crystal; space group; case; experimental value; method; remark; maximum zone-center phonon frequency (no LO-TO splitting) [cm-1]
PbTiSr2O6; #12; -; -; PBEsol; without LO-TO splitting; 720
Sc2O; #186; -; -; HSE06; without LO-TO splitting; 419
In3Ru; #136; (110) plane strained biaxially by +2%, remaining dimensions unchanged; -; PET-OMAD-S+D3(BJ) (machine-learned potential); without LO-TO splitting; 251
Pt2NbS3Se3; #156; -; -; r²SCAN+D3(BJ); without LO-TO splitting; 340
PbHgCu2S4; #121; external pressure of 2 GPa; -; r2SCAN; without LO-TO splitting; 309
cristobalite-type BAsO4; #82; (110) biaxial strain, ε = +2.4%; -; r2SCAN; without LO-TO splitting; 981
NaKAsH; #156; same cell size and shape as KNaPH; -; MACE-MPA-0 (machine-learned potential); without LO-TO splitting; 1814
Ni3WTi4; #123; -; -; SevenNet-l3i5 (machine-learned potential); "doubtful: it relaxed to a cell whose proportions differ from the given one's by over 8%; without LO-TO splitting"; 255
Na2KP; #59; (001) biaxial strain, ε = +1.5%; -; PET-OMAD-S (machine-learned potential); without LO-TO splitting; 225
AcCsSSe; #160; -; -; SevenNet-l3i5+D3(BJ) (machine-learned potential); without LO-TO splitting; 200
CdAuNaSiS2Se2; #1; same cell size and shape as NaAgCdSiS2Se2; -; r2SCAN; without LO-TO splitting; 532
CoSiN2; #194; same cell size and shape as CoCN2; -; PBEsol; without LO-TO splitting; 1325
LiAgRh4; #47; [010], [001] shear strain component = +2.4%; -; HSE06; without LO-TO splitting; 543
ordered ZnSn0.5Si0.5N2; #82; (001) plane strained biaxially by +2%, remaining dimensions unchanged; -; r2SCAN; without LO-TO splitting; 765
AlB2-type VB2; #191; under uniaxial strain of +3% in the [0001] direction; -; PBEsol; without LO-TO splitting; 962
Cu8Ir; #139; -; -; r2SCAN; without LO-TO splitting; 242
ZnRu2V; #123; external pressure of 16 GPa; -; PET-OMAD-S (machine-learned potential); without LO-TO splitting; 310
CsH2N; #11; -; -; PBEsol; without LO-TO splitting; 3347
WVS4; #38; -; -; HSE06+D3(BJ); "doubtful; without LO-TO splitting"; 489
AlPO4; P21; -; -; PBEsol; without LO-TO splitting; 1242
Zn3NiSc2; #166; -; -; PBEsol; without LO-TO splitting; 286
K6Cu2IBr3; C2; on the lattice of K6Au2IBr3; -; PBEsol; without LO-TO splitting; 135
gamma-InSe; #160; external pressure of 4.5 GPa; InSe (gamma (layered), R3m) at ambient pressure: highest zone-centre phonon 227 cm⁻¹ (Raman); rev-vdW-DF2; without LO-TO splitting; 237
Sc6Bi2PS3; C2/m; -; -; r2SCAN; without LO-TO splitting; 308
Ba2Pb2P2O; I4/mmm; -; -; PBEsol; without LO-TO splitting; 206
Ta2Se; P4/nmm; +2.4% uniaxial strain along [100], other dimensions held; -; r²SCAN+D3(BJ); without LO-TO splitting; 220
In4N2PAs; #6; -; -; PET-OMAD-S (machine-learned potential); without LO-TO splitting; 484
Ta3AlC2; P63/mmc; +1.5% uniaxial strain along [0001]; -; PET-OMAD-S (machine-learned potential); without LO-TO splitting; 653
CaAg3Ga2; Cmmm; +2% biaxial strain in the (001) plane, other dimensions held; -; PBEsol; without LO-TO splitting; 209
Sn2AuAg; #123; same cell size and shape as AgInSn2; -; PET-OMat-S (machine-learned potential); without LO-TO splitting; 69
In6AlAs6Bi; #160; -; -; PBEsol; without LO-TO splitting; 289
Zn2Ni3CdMg2; #71; -; -; HSE06; without LO-TO splitting; 299